First-principles data

tetragonal MoPdV (No. 129) was studied in vdW-DF3-opt2, where its density of states within about 0.2 eV of the Fermi level equals 0.959 states/eV per atom.
chalcopyrite CuInSe₂ (at p = 1 GPa) was studied in DFT-PBEsol, where its volume equals 23.7 Å³ per atom. Experiment gives CuInSe2 (I-42d) at ambient pressure a volume of 24.29 Å³/atom (diffraction).
Rb2TeF4Br2 (I4/mmm) was studied in MS2, where its volume equals 28.2 Å³ per atom.
monoclinic AgSe₂Y (No. 12) ((010)-plane biaxial strain: +1%, cell clamped out of plane) was studied in TM, where its calculated band gap equals 1.85 eV.